DFT results

r2SCANh gives rubidium sodium zinc antimonide (RbNaZn2Sb2) (P-3m1, trigonal) a volume of 29 Å³/atom.
vdW-DF2 gives Y6In2O (Fm-3m) a volume of 27 Å³/atom.
r2SCAN+D3(BJ) predicts that Sb4S2Te3Se (Pm, monoclinic) has a volume of 29 Å³/atom.
r²SCAN predicts that MnIr2 (Cmmm) (+1.2% uniaxial strain along [010]) has a volume of 14 Å³/atom.
r²SCAN predicts that Hg2GeTe4 (I-4) has a volume of 34 Å³/atom.
rVV10 gives Sn2TeSe5S (Cm, monoclinic) a volume of 27 Å³/atom.
rigid-ion Morse (force field) predicts that GeSiO4 (Cmmm) has a volume of 9 Å³/atom.
PBEsol predicts that strontium peroxide (SrO2) (Immm, orthorhombic) (at 7.5 GPa) has a volume of 14 Å³/atom. Experiment gives SrO2 (I4/mmm) at ambient pressure a volume of 13.76 Å³/atom (diffraction).
BEEF-vdW gives In4AsPSb2 (Cm) a volume of 33 Å³/atom.
rVV10 predicts that cubic perovskite strontium ferrate(IV) (Pm-3m, cubic) has a volume of 12 Å³/atom.
r²SCAN predicts that BaLaAu2Sn2 (P-3m1) (+1% uniaxial strain along [0001]) has a volume of 29 Å³/atom.
TM predicts that the Ta-Pb compound Ta2Pb (I4/mmm, tetragonal) (-1.2% biaxial strain in the (110) plane) has a volume of 19 Å³/atom.